YAlN2 [P3m1], (0001)-plane biaxial strain: -3% by PBEsol => elastic modulus C13 116.5 GPa, elastic modulus C33 265.4 GPa, elastic modulus C44 10.46 GPa, E_strain 15.01 meV/atom, average in-plane stress (σxx + σyy)/2 (tensile > 0) -5.872 GPa, ν (Hill average) 0.406
TiAlRu2 [P4/mmm] by PBEsol => elastic modulus C13 149.3 GPa, elastic modulus C33 388.7 GPa, elastic modulus C44 84.75 GPa, ν (Hill average) 0.300, longitudinal wave velocity of the polycrystalline aggregate 6.609 km s⁻¹, isotropic aggregate VS 3.531 km s⁻¹
Ga2AlBN4 [P-42m] by PBEsol => elastic modulus C13 167.8 GPa, elastic modulus C33 333.0 GPa, elastic modulus C44 186.9 GPa, ν (Hill average) 0.244, empirically estimated Vickers hardness 21.14 GPa, longitudinal wave velocity of the polycrystalline aggregate 9.046 km s⁻¹
CdBeSSe [P3m1] by PBEsol => elastic modulus C13 43.18 GPa, elastic modulus C33 155.3 GPa, elastic modulus C44 22.10 GPa, ν (Hill average) 0.321, longitudinal wave velocity of the polycrystalline aggregate 4.657 km s⁻¹, isotropic aggregate VS 2.393 km s⁻¹
AlB2-type VB2 [P6/mmm] by PBE => elastic modulus C13 125.3 GPa, elastic modulus C33 482.7 GPa, elastic modulus C44 224.5 GPa, ν (Hill average) 0.169, longitudinal wave velocity of the polycrystalline aggregate 10.89 km s⁻¹, isotropic aggregate VS 6.876 km s⁻¹
Tl [P63/mmc] by PBEsol => elastic modulus C13 30.63 GPa, elastic modulus C33 62.62 GPa, elastic modulus C44 9.79 GPa, ν (Hill average) 0.419 [measured: C13 = 29 GPa (single crystal, 300 K), C33 = 52.91 GPa (alpha, hcp, single crystal, 295 K, adiabatic), C44 = 7.3 GPa (hexagonal, single crystal, 298 K, adiabatic), Poisson's ratio = 0.454 (hcp)]
VMoC [P3m1] by r2SCAN => elastic modulus C13 148.2 GPa, elastic modulus C33 478.9 GPa, elastic modulus C44 117.9 GPa, free-carrier plasma energy averaged over all directions 5.241 eV, basal-plane Drude plasma energy ħω_p 4.954 eV, ħω_p,c 5.772 eV
PtAg [P4/mmm] by PBE => elastic modulus C13 128.1 GPa, elastic modulus C33 192.2 GPa, elastic modulus C44 50.50 GPa, ν (Hill average) 0.379, longitudinal wave velocity of the polycrystalline aggregate 3.764 km s⁻¹, isotropic aggregate VS 1.661 km s⁻¹
IrCu [P4/mmm] by PBEsol => elastic modulus C13 228.9 GPa, elastic modulus C33 271.0 GPa, elastic modulus C44 122.8 GPa, free-carrier plasma energy averaged over all directions 7.510 eV, basal-plane Drude plasma energy ħω_p 8.042 eV, ħω_p,c 6.314 eV
KYSe2 [R-3m] by PBEsol => elastic modulus C13 22.52 GPa, elastic modulus C33 64.09 GPa, elastic modulus C44 25.20 GPa, ν (Hill average) 0.238, longitudinal wave velocity of the polycrystalline aggregate 4.156 km s⁻¹, isotropic aggregate VS 2.437 km s⁻¹
BeZnS2 [P63mc] by PBEsol => elastic modulus C13 46.14 GPa, elastic modulus C33 188.1 GPa, elastic modulus C44 38.92 GPa, ν (Hill average) 0.277, longitudinal wave velocity of the polycrystalline aggregate 6.498 km s⁻¹, isotropic aggregate VS 3.607 km s⁻¹
ZrWSi [P3m1] by PBEsol => elastic modulus C13 141.8 GPa, elastic modulus C33 247.2 GPa, elastic modulus C44 78.27 GPa, free-carrier plasma energy averaged over all directions 4.075 eV, basal-plane Drude plasma energy ħω_p 4.427 eV, ħω_p,c 3.259 eV
CuAu-ordered InGaP2 [P-4m2], +1% biaxial strain in the (001) plane by PBEsol => elastic modulus C13 54.35 GPa, elastic modulus C33 105.5 GPa, elastic modulus C44 51.68 GPa, E_strain 1.482 meV/atom, average in-plane stress (σxx + σyy)/2 (tensile > 0) 1.055 GPa, ν (Hill average) 0.265
ZnSiN2 [R3m] by PBEsol => elastic modulus C13 97.34 GPa, elastic modulus C33 371.3 GPa, elastic modulus C44 76.83 GPa, ν (Hill average) 0.287, longitudinal wave velocity of the polycrystalline aggregate 8.017 km s⁻¹, isotropic aggregate VS 4.384 km s⁻¹
hcp Li [P63/mmc] by r2SCAN => elastic modulus C13 4.26 GPa, elastic modulus C33 29.84 GPa, elastic modulus C44 4.02 GPa, free-carrier plasma energy averaged over all directions 6.791 eV, basal-plane Drude plasma energy ħω_p 6.797 eV, ħω_p,c 6.780 eV [measured: Li (Im-3m): plasma energy = 6.4 eV (by fitting optical data)]
Mg2ZnTe3 [I-4m2] by PBEsol => elastic modulus C13 34.18 GPa, elastic modulus C33 54.43 GPa, elastic modulus C44 18.57 GPa, ν (Hill average) 0.341, longitudinal wave velocity of the polycrystalline aggregate 3.697 km s⁻¹, isotropic aggregate VS 1.818 km s⁻¹